{"formula": "Cd3ZnS2Te2", "sg": "P3m1", "case": "at 6 GPa", "xc": "LDA+SOC", "remark": "without LO-TO splitting", "highest Γ-point phonon frequency [1/cm]": 347}
{"formula": "Fe2Co", "sg": "Cmmm", "xc": "DFT-r2SCAN", "remark": "without LO-TO splitting", "highest Γ-point phonon frequency [1/cm]": 326}
{"formula": "Au5Sn", "sg": "R32", "case": "+1.5% axial strain in the [0001] direction", "xc": "DFT-r2SCAN", "remark": "without LO-TO splitting", "highest Γ-point phonon frequency [1/cm]": 126}
{"formula": "Ga3AlN4", "sg": "R3m", "case": "-0.8% uniaxial strain along [11-20]", "xc": "DFT-HSE06", "remark": "without LO-TO splitting", "highest Γ-point phonon frequency [1/cm]": 798}
{"formula": "SrAs3", "sg": "C2/m", "case": "with the lattice vectors of SrP3", "xc": "MACE-MPA-0 (machine-learned potential)", "remark": "without LO-TO splitting", "highest Γ-point phonon frequency [1/cm]": 240}
{"formula": "SrAg2PbCl6", "sg": "R-3", "case": "-1.5% axial strain in the [1-100] direction", "xc": "DFT-r2SCAN", "remark": "without LO-TO splitting", "highest Γ-point phonon frequency [1/cm]": 228}
{"formula": "RbLiTl2BrCl3", "sg": "Pm", "xc": "PET-OMAD-S (machine-learned potential)", "remark": "without LO-TO splitting", "highest Γ-point phonon frequency [1/cm]": 350}
{"formula": "Cs2LiInCl6", "sg": "Fm-3m", "case": "external pressure of 1 GPa", "experimental value": "Cs2LiInCl6 (R-3m) at ambient pressure: highest zone-centre phonon 321 cm⁻¹ (powder, Raman)", "xc": "DFT-PBEsol", "remark": "without LO-TO splitting", "highest Γ-point phonon frequency [1/cm]": 289}
{"formula": "ZnAgCu", "sg": "I4mm", "xc": "DFT-PBEsol", "remark": "without LO-TO splitting", "highest Γ-point phonon frequency [1/cm]": 196}
{"formula": "Mg2Y3Sc", "sg": "P4/mmm", "xc": "DFT-r2SCAN", "remark": "without LO-TO splitting", "highest Γ-point phonon frequency [1/cm]": 225}
{"formula": "HfS3", "sg": "P2_1/m", "case": "+3% uniaxial deformation along [100], cell otherwise fixed", "experimental value": "unstrained HfS3 (P21/m): highest zone-centre phonon 527 cm⁻¹ (298 K, Ag mode, Raman)", "xc": "PET-OMat-S+D3(BJ) (machine-learned potential)", "remark": "without LO-TO splitting", "highest Γ-point phonon frequency [1/cm]": 516}
{"formula": "NiGe", "sg": "P2_13", "xc": "PET-OMAD-S (machine-learned potential)", "remark": "without LO-TO splitting", "highest Γ-point phonon frequency [1/cm]": 249}